First-principles data

[HSE06] orthorhombic Ba₄Ti₂PtO₁₀ (space group Cmce), +2% uniaxial deformation along [010]: computed direct band gap = 3.737 eV
[HSE06] Pb3SnTi2O9 (space group P-3m1): computed direct band gap = 3.871 eV
[HSE06] rhombohedral AlB₂N₃ (space group R32): computed direct band gap = 2.525 eV
[r2SCAN0] rhombohedral ScInY₂O₆ (space group R3), (101̄0) plane strained biaxially by -3%: computed direct band gap = 6.780 eV
[GW (G0W0@PBE)] trigonal ScAlN₂ (space group P3m1), under 6 GPa: computed direct band gap = 4.495 eV
[optB88-vdW] monoclinic W₄Se₅Te₃ (space group Cm): computed direct band gap = 1.014 eV
[HSE06@PBE] tetragonal Ta₂O₅ (space group I4/mmm): computed direct band gap = 3.460 eV [lab value: Ta2O5 (Amm2): band gap = 4.0 eV (powder, diffuse reflectance)]
[HSE06] AlBP₂, two-dimensional (2D) nanosheet: computed direct band gap = 2.489 eV
[HSE06@PBE] tetragonal CaYGaO₄ (space group I4mm): computed direct band gap = 5.862 eV
[PBE] tetragonal HfZrGe₂O₈ (space group I4̄): computed direct band gap = 3.956 eV
[HSE06+D3(BJ)] trigonal TiSiC₂ (space group P3m1), (0001) plane strained biaxially by -1%: computed direct band gap = 1.909 eV
[PBE] GaAl3O6 (space group R-3), +1% biaxial strain in the (0001) plane: computed direct band gap = 4.346 eV [lab value: GaAl3O6 (alloy, R-3c): band gap = 7.88 eV (film, XPS energy-loss onset)]
[HSE06@PBE] wurtzite MgTe, (101̄0) plane strained biaxially by +1.5%: computed direct band gap = 2.973 eV [lab value: unstrained MgTe (β, wurtzite, P63mc): band gap = 3.49 eV (direct)]
[HSE06] orthorhombic Pb₂BiTaO₆ (space group Amm2), [001]–[100] shear strain: +1.12%: computed direct band gap = 2.834 eV
[optB88-vdW] In2TeSe (space group R3m) (remark: doubtful: the gap is so narrow that the bands may be crossed or inverted): computed direct band gap = 0.193 eV
[HSE06@PBE] cubic Ba2BiTaO6 (space group Fm-3m), +0.75% uniaxial strain along [001]: computed direct band gap = 3.851 eV [lab value: Ba2BiTaO6 (R-3): band gap = 3.2 eV (film, 40 nm, optical absorption)]
[HSE06] gamma-CuCl: computed direct band gap = 2.448 eV [lab value: band gap = 3.4 eV]
[PBE0] monoclinic Cu₂Sc₂S₃Se (space group C2), uniaxially strained by -3% along [100], zero transverse strain: computed direct band gap = 3.019 eV
[rSCAN] monoclinic CuAlSi₂O₆ (space group C2/c): computed direct band gap = 3.075 eV
[RPBE] Li4SrSe2I2 (space group P4/mmm), -1% uniaxial strain along [110]: computed direct band gap = 2.421 eV
[HSE03] baddeleyite-type TiO₂, (010) plane strained biaxially by -1%: computed direct band gap = 3.437 eV [lab value: unstrained TiO2 (anatase, I41/amd): smallest direct gap = 3.5 eV]
[HSE06@PBE] hexagonal La₂O₃, (101̄0) plane strained biaxially by +1.5%: computed direct band gap = 5.841 eV [lab value: La2O3 (C-form, Ia-3): optical gap = 5.6 eV (film, onset of strong absorption, UV absorption edge)]
[GFN1-xTB (tight binding)] 6H-SiC (space group P6₃mc), initial space group P63mc, form 1: computed direct band gap = 2.961 eV [lab value: SiC (cubic, F-43m): smallest direct gap = 6.0 eV (300 K)]
[HSE06] triclinic Ag₃VO₄ (space group P1̄): computed direct band gap = 2.461 eV
[PBE] orthorhombic Y₂Sc₄AlN₇ (space group Imm2), uniaxially strained by +3% along [100], zero transverse strain: computed direct band gap = 0.429 eV
[PBE] trigonal InGa₂ScN₄ (space group P3m1), +0.5% uniaxial deformation along [0001]: computed direct band gap = 1.168 eV
[PBE0] Sn3SiGe4 (space group Cm), -0.5% biaxial strain in the (001) plane (remark: doubtful: the k-mesh, or the interpolation on it, may be too coarse): computed direct band gap = 0.479 eV
[GLLB-SC] monoclinic Ga₃AlN₄ (space group Pm), (001) plane strained biaxially by -1%: computed direct band gap = 4.018 eV [lab value: Ga3AlN4 (alloy, P63mc): band gap = 3.95 eV (film, 106 nm, 300 K, spectroscopic ellipsometry)]
[PBE0@PBE] zinc-blende AlSb, under 4.5 GPa: computed direct band gap = 3.452 eV [lab value: AlSb (F-43m) at ambient pressure: smallest direct gap = 2.2 eV]
[LDA] rhombohedral SrAl₂HfO₆ (space group R32), under 16 GPa: computed direct band gap = 3.962 eV
[AM05] tetragonal Sc₂GaN₃ (space group I4/mmm), -1.2% uniaxial deformation along [001]: computed direct band gap = 0.404 eV
[LDA] monoclinic Ge₃Si₅ (space group Cm), uniaxially strained by +3% along [100], zero transverse strain: computed direct band gap = 0.688 eV